First-principles data

compound & symmetry & system & measured & theory & remark & result \\
\hline
Sn3GeSi2 & P3m1, no. 156 & - & - & GFN1-xTB (tight binding) & - & elastic tensor component C44 18.02 GPa; isotropic Poisson ratio (VRH) 0.355; Vickers hardness (empirical model) 3.276 GPa; longitudinal sound speed in the polycrystalline material 4.462 km/s; polycrystalline shear wave velocity 2.116 km/s; elastic Debye temperature θD 234.2 K \\
potarite (PdHg) & P4/mmm, no. 123 & - & formation enthalpy -11.3 kcal/mol & DFT (PBE) & - & formation energy per atom -0.19 eV atom⁻¹ \\
ScGaN2 & P-4m2, no. 115 & +4.5% uniaxial strain along [100], other dimensions held & - & DFT (PBEsol) & - & harmonic mean of the directional hole effective masses 1.323 m_e; elastic strain energy 20.34 meV/atom; uniaxial stress (tension positive) 11.01 GPa \\
Li2AuGe & F-43m, no. 216 & - & a = 6.17 Å (diffraction) & DFT (PBEsol) & - & mass density 8.008 g/cm^3; mean NN distance 2.673 Å; lattice constant a 6.172 Å; mean Ge-site bond distance (CN = 8) 2.673 Å \\
WSeTe & P-6m2, no. 187 & - & - & DFT (PBE) & - & computed smallest direct gap 0.636 eV \\
MnCoPt3Ni3 & P-4m2, no. 115 & -1.5% biaxial strain in the (001) plane & - & DFT (PBEsol) & - & magnetic moment per atom 0.01 μB per atom \\
Ni6Ge2P & P-62m & -1% biaxial strain in the (0001) plane & - & WC & - & density of states within about 0.2 eV of the Fermi energy 0.232 states/eV per atom \\
Y2Sc2InN5 & R3m, no. 160 & -2.25% uniaxial strain along [0001] & - & DFT (PBEsol) & - & ⟨ε⊥⟩ 0.495 % \\
InAlP2 & P-4m2 & +0.5% uniaxial strain along [110] & - & GFN1-xTB (tight binding) & - & lowest zone-center optical phonon frequency (negative if imaginary) 67.62 cm^-1 \\
Ag2Pb & P6/mmm & - & - & r2SCAN meta-GGA & - & computed electronic band gap 0.00 eV \\
AlB3N4 & C2/m, no. 12 & +1% biaxial strain in the (001) plane, other dimensions held & - & PBE0@PBE & - & computed electronic band gap 4.72 eV \\
LiC & Immm, no. 71 & -2.25% biaxial strain in the (100) plane & - & DFT-LDA & - & elastic strain energy 5.596 meV/atom; mean in-plane stress (negative in compression) -3.692 GPa \\
Ga2AlAs2Sb & P3m1, no. 156 & - & - & SevenNet-0 (machine-learned potential) & - & elastic tensor component C44 19.42 GPa; isotropic Poisson ratio (VRH) 0.316; Vickers hardness (empirical model) 3.356 GPa; longitudinal sound speed in the polycrystalline material 4.168 km/s; polycrystalline shear wave velocity 2.164 km/s; elastic Debye temperature θD 244.8 K \\
HfSnS4 & Pc, no. 7 & - & - & DFT (PBE) & - & average volume per atom 21.3 A^3/atom \\
C7Si & P3m1, no. 156 & - & - & r²SCAN+D3(BJ) & doubtful: it includes the strain energy of another functional's geometry & formation energy per atom 0.34 eV atom⁻¹ \\
BaY2MnO5 & Immm & -1.6% uniaxial strain along [100] & - & DFT (PBEsol) & - & largest Y–ligand distance in the first coordination shell 2.397 Å \\